{"compound": "NaInSe2", "space_group": "R-3m, rhombohedral", "method": "r²SCAN+rVV10", "volume [Å^3/atom]": 23.7, "measured": "volume = 23.79 Å³/atom (diffraction)"}
{"compound": "Sr2Ga2O5(1 0 0)", "space_group": "Pbca, orthorhombic", "method": "the study of adsorption in HSE06+D4 (starting from r²SCAN's structures)", "E_ads(F) from HSE06+D4 [eV]": 0.489}
{"compound": "chalcopyrite CdSnSb2", "method": "r²SCAN+rVV10", "E_form [eV per atom]": -0.06}
{"compound": "Pt3Cd", "space_group": "Pm-3m", "method": "r²SCAN", "E_form [eV per atom]": -0.24}
{"compound": "Fe2CoB2(1 0 1)", "space_group": "Cmmm, orthorhombic", "method": "r²SCAN", "work function [eV]": 5.01}
{"compound": "MgZr2S4", "space_group": "Cmmm, orthorhombic", "method": "r²SCAN", "theoretical band-gap energy [eV]": 0.00}
{"compound": "Zr2Ni2Pd", "space_group": "P4/mbm, tetragonal", "method": "r²SCAN", "volume [Å^3/atom]": 15.9}
{"compound": "Cs10Mo6N15", "space_group": "R-3c, rhombohedral", "method": "r²SCAN", "density ρ [g/cm^3]": 4.90, "formation energy ΔEcp relative to the most competing phases [meV atom⁻¹]": -61, "E_coh per atom [eV per atom]": 4.23, "DOS at EF [per eV per atom]": 0.20}
{"compound": "Bi3InS6", "space_group": "P21/m, monoclinic", "method": "r²SCAN+rVV10", "modulus of rigidity (G) [GPa]": 16, "Young modulus [GPa]": 42}
{"compound": "Ag2SnSe2S(1 0 0)", "space_group": "Cmc21, orthorhombic", "method": "HSE06, as a correction to r²SCAN+rVV10", "HSE06 ionization potential of the most stable surface [eV]": 5.77, "depth of the HSE06 conduction band minimum below the vacuum level [eV]": 4.86}
{"compound": "CoNi3Si8", "space_group": "Pm-3m, cubic", "system": "dilute limit of Ti doping", "method": "r²SCAN", "E_sol(Ti_Co) [eV]": 1.27, "Co-site substitutional solution enthalpy of Ti at solute saturation [eV]": 2.91, "change in supercell volume on replacing one cobalt atom with titanium [Å3]": 18.1}
{"compound": "InNbTeO5(TeO3)", "space_group": "Pca21, orthorhombic", "system": "(0 0 1) face", "method": "r²SCAN+rVV10", "remark": "may be polar", "surface energy per unit area [J/m^2]": 1.22}
{"compound": "PdSe2", "space_group": "C2/c", "system": "(31-1) surface", "method": "r²SCAN", "surface energy per unit area [J/m^2]": 0.61}
{"compound": "FeNiAs4(1 1 0)", "space_group": "P2/m, monoclinic", "method": "r²SCAN", "work function [eV]": 4.92}
{"compound": "Sr2Ti3O8", "space_group": "C2/m, monoclinic", "system": "Lu on the Ti site", "method": "r²SCAN, against HSE06's band edges", "donor energy level below the bottom of the conduction band [eV]": 3.50, "acceptor CTL w.r.t. VBM [eV]": 1.07, "deepest defect level measured from the nearest band edge [eV]": 1.07}
{"compound": "Ba6Ag5", "space_group": "Immm, orthorhombic", "method": "revTPSS", "theoretical band-gap energy [eV]": 0.00}
{"compound": "Fe5Ni6Si", "space_group": "C2/m, monoclinic", "method": "r²SCAN", "elongation of the equilibrium crystal shape": 1.005, "equilibrium crystal shape (ECS) flatness": 1.04, "fraction of the Wulff shape covered by the predominant {hkl} family [%]": 30, "average surface energy of the equilibrium crystal shape [J/m^2]": 2.20, "energy of formation of a 5 nm nanocrystal [eV per atom]": 0.030, "degree of sphericity of the equilibrium crystal habit": 0.93}
{"compound": "Cs6OCl4", "space_group": "R-3c", "method": "HSE06", "theoretical minimum direct band gap [eV]": 3.25}
{"compound": "CaCeGe2", "space_group": "Cmcm", "method": "r²SCAN+rVV10", "modulus of rigidity (G) [GPa]": 45, "Young modulus [GPa]": 108}
{"compound": "NdTh2Pd2Si4", "space_group": "C2/m, monoclinic", "method": "r²SCAN", "modulus of rigidity (G) [GPa]": 62, "Young modulus [GPa]": 159}
{"compound": "Mg7Ta16AsO48", "space_group": "Fmmm, orthorhombic", "method": "HSE06", "E_form [eV per atom]": -2.87}
{"compound": "Hf2Nb3Si4", "space_group": "P41212", "method": "r²SCAN", "surface energy of the most stable facet and termination [J/m^2]": 2.01, "work function of the most stable termination of the lowest-energy surface [eV]": 4.44}
{"compound": "HoCoSi2", "space_group": "Cmcm, orthorhombic", "method": "r²SCAN", "density ρ [g/cm^3]": 7.33, "formation energy ΔEcp relative to the most competing phases [meV atom⁻¹]": -2, "DOS at EF [per eV per atom]": 0.44}
{"compound": "LiIn", "space_group": "Fd-3m", "method": "r²SCAN", "E_form [eV per atom]": -0.36}